First-principles data

Task: estimate the PBE0 result for BiGeRbS₄ [P2₁/c].
Answer: lattice constant a 6.700 Å, lattice constant b 7.000 Å, lattice constant c 18.227 Å and cell angle β 107.85 degrees

Task: estimate the PBE0 result for NbFeSb (niobium iron antimonide) [F-43m].
Answer: isotropic shear modulus 94.3 GPa, isotropic Young's modulus 243 GPa, isotropic Poisson's ratio 0.290, elastic constant C11 373 GPa, elastic constant C12 104 GPa and elastic constant C13 104 GPa

Q: What does revTPSS give for Er (erbium metal) [P6₃/mmc]?
A: The isotropic shear modulus is 31.9 GPa, the isotropic Young's modulus is 77.8 GPa, the isotropic Poisson's ratio is 0.221, the elastic constant C11 is 88.7 GPa, the elastic constant C12 is 25.6 GPa and the elastic constant C13 is 23.6 GPa.
In experiments on it, the shear modulus is 29.6 GPa (hcp), the Young's modulus is 74 GPa, the Poisson's ratio is 0.237 (hcp, 300 K), the C11 is 84.1 GPa (single crystal), the C12 is 29.26 GPa (hcp, 300 K, adiabatic) and the C13 is 22.6 GPa (hexagonal, single crystal, 298 K).

Q: What does r2SCAN give for CoPS3 [C2/m]?
A: The cohesive energy is 3.76 eV per atom.

Q: What does HSE06+D3 give for marcasite-type FeSe2 [Pnnm]?
A: The Debye temperature is 499 K.
Measurements on FeSe2 (Pnnm) find a Debye temperature of 366 K (calorimetric, near 0 K, from T^3 law).

Task: estimate the r2SCAN0 result for β-gallia [C2/m].
Answer: elastic constant C33 388 GPa, elastic constant C44 59.6 GPa and elastic constant C66 106 GPa

Task: estimate the BEEF-vdW result for FePS₃ (iron thiophosphate) [C2/m] (remark: in its own antiferromagnetic order).
Answer: net moment 0.00 μB per atom

Q: What does PBE0 give for BiTeI (bismuth telluride iodide) [P3m1] (structure relaxed with r2SCAN+rVV10)?
A: The calculated least direct gap is 2.29 eV.
Experiment gives BiTeI (P-3m1) a band gap of 0.38 eV.

Task: estimate the rVV10 result for 3C-gallium(III) phosphide (remark: without LO-TO splitting).
Answer: top optical phonon 341 cm⁻¹
Experiment gives GaP (F-43m) a highest zone-centre phonon of 367 cm⁻¹ (zinc blende, Raman spectroscopy).

Q: What does LDA give for Th3P4-type La₃Se₄?
A: The energy of formation is -2.07 eV per atom.
As measured, it has a formation enthalpy of -1340 kJ/mol, or -1.984 eV/atom (298 K).

Q: What does MS2 give for melilite-type distrontium magnesium disilicate?
A: The energy of formation is -3.05 eV per atom.
When it is measured, the formation enthalpy is -921.74 kcal/mol (298 K).

Q: What does PBE give for bcc elemental iron?
A: The bulk modulus is 197 GPa.
Experimentally, it has a bulk modulus of 168 GPa (293 K).